When orthorhombic Ag2HgSnTe4 (silver mercury tin telluride) [Pmn21] is calculated with r2SCAN+rVV10, the mass per unit volume is 6.52 g/cm^3, the energy relative to competing phases is 22 meV per atom, the cohesive energy is 2.71 eV per atom and the DOS(EF) is 0.00 per eV per atom.
We ran r²SCAN on MnNi6Ir [Fm-3m] and found that its bulk modulus K is 219 GPa.
When cubic Sr2GaCrO6 (strontium gallium chromium oxide) [Fm-3m] is calculated with r2SCAN+U, the formation energy is -2.52 eV per atom.
When rhombohedral ScS2H [R3m] is calculated with derived from HSE06, and from the study of doping limits (r2SCAN+rVV10, against HSE06's band edges), the separation of the n-type and p-type Fermi-level pinning energies is 1.05 eV.
When monoclinic KNa3GeNb2TeO12 [C2/m] is calculated with r²SCAN, the bulk modulus K is 127 GPa.
We ran r²SCAN on a (100) slab of tetragonal Ti2Os4SnGe (titanium osmium tin germanide) [P4/mmm] and found that its γ_surf is 2.35 J/m2.
When orthorhombic KSiAsTe [Pca21] is calculated with r²SCAN, the bulk modulus K is 25 GPa.
We ran r²SCAN on orthorhombic W-Ni-Pd compound WNiPd [Pmmn] and found that its elastic shear modulus is 106 GPa and its Young's modulus E is 281 GPa.
When trigonal Zr8N9 (zirconium nitride) [P-3m1] is calculated with r²SCAN, the elastic shear modulus is 120 GPa and the Young's modulus E is 309 GPa.
We ran r2SCAN+U+rVV10 on triclinic Ni3Mo4O15 (nickel molybdenum oxide) [P-1] and found that its V/N is 11.7 Å3/atom.
We ran r²SCAN on rhombohedral Sc-Mo-Al compound Sc2MoAl3 [R-3m] and found that its elastic shear modulus is 77 GPa and its Young's modulus E is 187 GPa.
When orthorhombic Ba2Ge2BN [Imm2] is calculated with r²SCAN, the V/N is 25.4 Å3/atom.
When tetragonal perovskite SnTiO3 [P4mm] is calculated with r²SCAN, the V/N is 13.3 Å3/atom.
We ran HSE06 on orthorhombic BaTiN2 (barium titanium nitride) [Pbca] and found that its computed bandgap is 2.99 eV.
We ran r²SCAN on tetragonal NiIr2Zn2Ge2 (nickel iridium zinc germanide) [P4/mmm] and found that its elastic shear modulus is 65 GPa and its Young's modulus E is 174 GPa.
When the neutral oxygen vacancy in cubic Mg3NiO4 (magnesium nickel oxide) [Pm-3m] is calculated with r2SCAN+U, the net magnetic moment of the vacancy supercell relative to the pristine supercell is 0.00 μ_B.
When monoclinic CsSb2O8P [C2/m] is calculated with r²SCAN, the elastic shear modulus is 49 GPa and the Young's modulus E is 124 GPa.
We ran r²SCAN on monoclinic MgTi8O6 (magnesium titanium oxide) [P2/m] and found that its mass per unit volume is 4.59 g/cm^3, its energy relative to competing phases is 74 meV per atom, its cohesive energy is 6.01 eV per atom and its DOS(EF) is 0.24 per eV per atom.
We ran r2SCANh on triclinic Ga14InSbO24 [P1] and found that its V/N is 11.0 Å3/atom.
We ran GW (G₀W₀@HSE06) on PbIn15O24 [P-1] (start: HSE06) and found that its computed bandgap is 1.26 eV.
We ran r2SCAN+rVV10 on LiMg2AlTeSe3 [P-3m1] and found that its bulk modulus K is 39 GPa.
When trigonal GaGeAsO6 [P312] is calculated with r2SCAN+rVV10, the computed bandgap is 2.63 eV.
We ran r²SCAN on the neutral platinum vacancy in tetragonal Pt-In compound Pt3In5 [I4/m] (platinum chemical potential at its upper limit) and found that its formation energy is -0.12 eV.
When a (001)-oriented tetragonal SnSc2Y2SiO surface [P4/nmm] is calculated with r²SCAN, the non-dissociative N2 adsorption energy with the r2SCAN functional is -0.35 eV.
We ran r²SCAN on orthorhombic TiGeSi [Fdd2] and found that its V/N is 14.9 Å3/atom.
When hexagonal CsZr28Se30 (cesium zirconium selenide) [P-6] is calculated with r²SCAN, the mass per unit volume is 6.72 g/cm^3, the energy relative to competing phases is 29 meV per atom, the cohesive energy is 5.54 eV per atom and the DOS(EF) is 0.13 per eV per atom.
When tetragonal Hf-Os-Ag compound Hf3Os2Ag2 [I4/mmm] is calculated with PBEsol, the net spin moment is 0.00 μ_B/atom.
We ran HSE06 on trigonal BaTa2O6 (barium tantalum oxide) [P-31m] and found that its computed lowest direct bandgap is 6.13 eV. Experimentally, BaTa2O6 (tetragonal, P4/mbm) has a band gap of 3.8 eV.
We ran r²SCAN on a (110)-oriented monoclinic TeSe2 surface [C2] and found that its γ_surf is 0.11 J/m2.
When orthorhombic MnNiSi (manganese nickel silicide) [Pnma] is calculated with r²SCAN, the max. atomic moment is 3.17 μ_B, the saturation magnetization is 0.99 T, the absolute value of the spin polarization at EF is 13 % and the E(lowest non-FM order) − E(FM) is 53 meV per magnetic atom. In experiments on it, the saturation moment per atom is 0.8733 μB (saturation magnetization).
We ran r²SCAN on monoclinic Hf3CrC3 (hafnium chromium carbide) [Cm] and found that its max. atomic moment is 2.09 μ_B, its saturation magnetization is 0.25 T, its absolute value of the spin polarization at EF is 75 % and its E(lowest non-FM order) − E(FM) is 39 meV per magnetic atom.
When trigonal Hg2NiF6 (mercury nickel fluoride) [P-3] is calculated with r2SCAN+U+rVV10, the net spin moment is 0.00 μ_B/atom.